{"compound": "Ti4AuPN2", "space_group": "P-6m2", "method": "r2SCAN", "elastic constant (C11) [GPa]": 318, "elastic constant (C12) [GPa]": 117, "elastic constant (C13) [GPa]": 133, "elastic constant (C33) [GPa]": 365, "elastic constant (C44) [GPa]": 92.4}
{"compound": "Y₆Bi₃Sb₂Te", "space_group": "C2/m, monoclinic", "method": "r²SCAN+rVV10", "elastic constant (C44) [GPa]": 66.6, "elastic constant (C55) [GPa]": 33.3, "elastic constant (C66) [GPa]": 29.6, "elastic constant (C15) [GPa]": 16.7, "elastic constant (C25) [GPa]": -9.2, "elastic constant (C35) [GPa]": -7.5}
{"compound": "FeNiAs", "space_group": "Pm, monoclinic", "method": "r2SCAN", "elastic constant (C11) [GPa]": 224, "elastic constant (C12) [GPa]": 103, "elastic constant (C13) [GPa]": 106, "elastic constant (C22) [GPa]": 214, "elastic constant (C23) [GPa]": 98.0, "elastic constant (C33) [GPa]": 210}
{"compound": "DyCoGe", "space_group": "Pnma, orthorhombic", "method": "r2SCAN", "elastic constant (C44) [GPa]": 85.6, "elastic constant (C55) [GPa]": 68.7, "elastic constant (C66) [GPa]": 71.4}
{"compound": "La₄IrGe₂", "space_group": "C2/m, monoclinic", "method": "r2SCAN", "elastic constant (C44) [GPa]": 31.3, "elastic constant (C55) [GPa]": 26.5, "elastic constant (C66) [GPa]": 29.9, "elastic constant (C15) [GPa]": 3.7, "elastic constant (C25) [GPa]": -9.9, "elastic constant (C35) [GPa]": -1.2}
{"compound": "NbWCrMn", "space_group": "F-43m, cubic", "method": "r2SCAN", "elastic constant (C11) [GPa]": 506, "elastic constant (C12) [GPa]": 143, "elastic constant (C44) [GPa]": 91.8}
{"compound": "CsKMnBr₄", "space_group": "P2₁/m, monoclinic", "method": "r²SCAN+U+rVV10", "remark": "elastically unstable", "elastic constant (C11) [GPa]": 18.3, "elastic constant (C12) [GPa]": 6.6, "elastic constant (C13) [GPa]": 9.8, "elastic constant (C22) [GPa]": 25.4, "elastic constant (C23) [GPa]": 6.4, "elastic constant (C33) [GPa]": 31.9}
{"compound": "LaNi₄Pd", "space_group": "Cmmm, orthorhombic", "method": "r2SCAN", "elastic constant (C44) [GPa]": 44.0, "elastic constant (C55) [GPa]": 70.8, "elastic constant (C66) [GPa]": 56.0}
{"compound": "Co₄Al₅Si", "space_group": "C2/m, monoclinic", "method": "r2SCAN", "elastic constant (C46) [GPa]": -11.8}
{"compound": "Bi₂Pd₂O₇", "space_group": "Fd-3m, cubic", "method": "r2SCAN", "elastic constant (C11) [GPa]": 277, "elastic constant (C12) [GPa]": 140, "elastic constant (C44) [GPa]": 85.0}
{"compound": "RuC4O4", "space_group": "Ibam", "method": "r²SCAN+rVV10", "remark": "elastically unstable", "elastic constant (C11) [GPa]": 25.2, "elastic constant (C12) [GPa]": 6.5, "elastic constant (C13) [GPa]": 1.7, "elastic constant (C22) [GPa]": 25.7, "elastic constant (C23) [GPa]": 1.0, "elastic constant (C33) [GPa]": 73.2}
{"compound": "Sr₄PtAsO", "space_group": "I4mm, tetragonal", "method": "r²SCAN+rVV10", "elastic constant (C11) [GPa]": 102, "elastic constant (C12) [GPa]": 22.2, "elastic constant (C13) [GPa]": 34.3, "elastic constant (C33) [GPa]": 90.6, "elastic constant (C44) [GPa]": 23.4, "elastic constant (C66) [GPa]": 27.5}
{"compound": "CaS₂O₃·6H₂O", "space_group": "P-1, triclinic", "method": "r²SCAN+rVV10", "elastic constant (C24) [GPa]": -0.8, "elastic constant (C25) [GPa]": 1.8, "elastic constant (C26) [GPa]": 2.3, "elastic constant (C34) [GPa]": 0.2, "elastic constant (C35) [GPa]": 6.0, "elastic constant (C36) [GPa]": -1.0}
{"compound": "Pd₄Cu₅Ge", "space_group": "P-1, triclinic", "method": "r2SCAN", "elastic constant (C44) [GPa]": 70.2, "elastic constant (C55) [GPa]": 57.6, "elastic constant (C66) [GPa]": 47.3, "elastic constant (C14) [GPa]": 17.8, "elastic constant (C15) [GPa]": 21.0, "elastic constant (C16) [GPa]": -13.9}
{"compound": "Ba₂MnS₄", "space_group": "I4/mmm, tetragonal", "method": "r²SCAN+rVV10", "elastic constant (C11) [GPa]": 93.3, "elastic constant (C12) [GPa]": 32.6, "elastic constant (C13) [GPa]": 34.5, "elastic constant (C33) [GPa]": 109, "elastic constant (C44) [GPa]": 18.8, "elastic constant (C66) [GPa]": 25.9}
{"compound": "beta-Si₃N₄", "measured": "C11 438 GPa (β, gas-pressure sintered polycrystal, single-crystal constants derived from X-ray elastic constants via Kröner model, X-ray diffraction), C12 195 GPa (single crystal, Brillouin scattering), C13 120 GPa (β), C33 574 GPa (β, single crystal), C44 117 GPa (β, ceramic, single-crystal constants from X-ray elastic constants via Kröner model, gas-pressure sintered, X-ray diffraction sin²ψ)", "method": "r2SCAN", "elastic constant (C11) [GPa]": 438, "elastic constant (C12) [GPa]": 198, "elastic constant (C13) [GPa]": 113, "elastic constant (C33) [GPa]": 570, "elastic constant (C44) [GPa]": 109}